Calculated properties

We ran r2SCAN meta-GGA on Ba2ZnGa (space group Imm2) and found that its volume is 31.6 Å³/atom.
We ran r2SCAN meta-GGA on Hf5Ir4Pd (space group P4/mmm) and found that its volume is 17.3 Å³/atom.
We ran r2SCAN meta-GGA on CsLaCdCl6 (space group P312) and found that its volume is 37.1 Å³/atom.
Experimentally, unstrained Bi2O2Se (I4/mmm) has a volume of 18.49 Å³/atom (diffraction). When bismuth oxyselenide (space group I4/mmm) (uniaxial [100] strain of -0.75%) is calculated with r²SCAN0, the volume is 18.1 Å³/atom.
When RhNi7 (space group Fm-3m) is calculated with DFT (PBEsol), the volume is 10.9 Å³/atom.
When LaAg3O4 (space group Pm-3n) is calculated with DFT (PBEsol), the volume is 14.0 Å³/atom.
When MgZnGeSiAs4 (space group I-4) (uniaxial [110] strain of +1.2%) is calculated with HSE06 hybrid DFT, the volume is 23.2 Å³/atom.
When Ga7N3As3Sb (space group Imm2) (uniaxial [100] strain of +2%) is calculated with SOGGA11, the volume is 18.1 Å³/atom.
We ran PET-MAD-S 1.6 (machine-learned potential) on Cs2LiRhF6 (space group P-3m1) (uniaxial [11-20] strain of -1%) and found that its volume is 17.1 Å³/atom.
We ran EAM (force field) on Pt2Cu3Al5 (space group P4/mmm) (remark: doubtful: it relaxed to a cell whose proportions differ from the given one's by over 8%) and found that its volume is 14.7 Å³/atom.
When IrCo2PdGa4 (space group C2/m) (C2/m configuration) is calculated with SevenNet-0 (machine-learned potential), the volume is 13.5 Å³/atom.
We ran DFT (PBEsol) on Y2NiZn3 (space group Pmm2) and found that its volume is 18.7 Å³/atom.
We ran DFT (PBEsol) on Ti6IrCu (space group Pm-3) and found that its volume is 15.1 Å³/atom.
When Mn4PdNi (space group Amm2) is calculated with MACE-MPA-0 (machine-learned potential), the volume is 12.2 Å³/atom.
When In4C3 (space group R-3m) (+3% uniaxial strain along [11-20]) is calculated with DFT (PBEsol), the volume is 16.9 Å³/atom.
Experiment gives unstrained VSe (P63/mmc) a volume of 16.59 Å³/atom (diffraction). When vanadium monoselenide (space group Cmcm) (uniaxial [010] strain of +1.5%) is calculated with DFT (PBEsol), the volume is 16.9 Å³/atom.
We ran DFT (PBEsol) on Ba3TaSe6 (space group C2/m) and found that its volume is 30.5 Å³/atom.
We ran r2SCAN meta-GGA on Ni2Te3 (space group R-3) and found that its volume is 21.3 Å³/atom.
In the lab, MnRh (Pm-3m) shows a volume of 14.20 Å³/atom (diffraction). We ran DFT (PBEsol) on B2 MnRh and found that its volume is 13.3 Å³/atom.
When SnZn2F6 (space group P-62m) is calculated with r2SCAN meta-GGA, the volume is 13.9 Å³/atom.
When ordered Ge0.5Si3.5C (space group Imm2) is calculated with PET-OMat-S (machine-learned potential), the volume is 15.9 Å³/atom.
Measurements on TiCo2Sn (Fm-3m) find a volume of 13.91 Å³/atom (diffraction). We ran PET-OMat-S (machine-learned potential) on Heusler TiCo2Sn and found that its volume is 14.1 Å³/atom.
When La2CoGa8 (space group P4/mmm) (uniaxial [100] strain of -1%) is calculated with r2SCAN meta-GGA, the volume is 19.6 Å³/atom.
As measured, Ta (P-421m) has a volume of 18.44 Å³/atom (295 K, diffraction). We ran EAM (force field) on A15 tantalum and found that its volume is 18.3 Å³/atom.